DFT results

Calculations on the platinum silicide Pt2Si [I4/mmm, tetragonal] with vdW-DF3-opt2 yield a formation energy of -0.68 eV per atom. In the lab, it shows a formation enthalpy of -190 kJ/mol, or -0.64 eV/atom (298.15 K, calorimetry). Calculations on the gold chloride AuCl3 [P2_1/c, monoclinic] with BLYP (remark: it relaxed far from the starting structure) yield a formation energy of -0.35 eV per atom. Experiment gives AuCl3 (P21/c) a formation enthalpy of -117.6 kJ/mol (298.15 K).